Formula, Symmetry, System, experiment, Theory, Result
galena (PbS), Fm-3m, +3% biaxial strain in the (001) plane, "unstrained PbS (Fm-3m): band gap = 0.41 eV (powder, diffuse reflectance)", LAK, calculated E_gap 1.31 eV
AlB2, P6/mmm, -, bulk modulus = 170 GPa, GGA-PBEsol, compression modulus 189 GPa
fcc iridium, "Fm-3m, cubic", -, -, r²SCAN, density of electronic states g(E) within roughly 0.4 eV on either side of the Fermi level 0.921 states/eV per atom
BaAg2As2, I4/mmm, -, "a = 4.603, c = 10.867 Å (single crystal, 295 K, single-crystal and powder X-ray diffraction)", GGA-PBEsol, theoretical density 7.409 g/cm3; mean nearest-neighbor separation 2.812 Å; lattice constant a 4.483 Å; c 11.22 Å; mean bond length between the Ag site and its 4 nearest neighbours 2.693 Å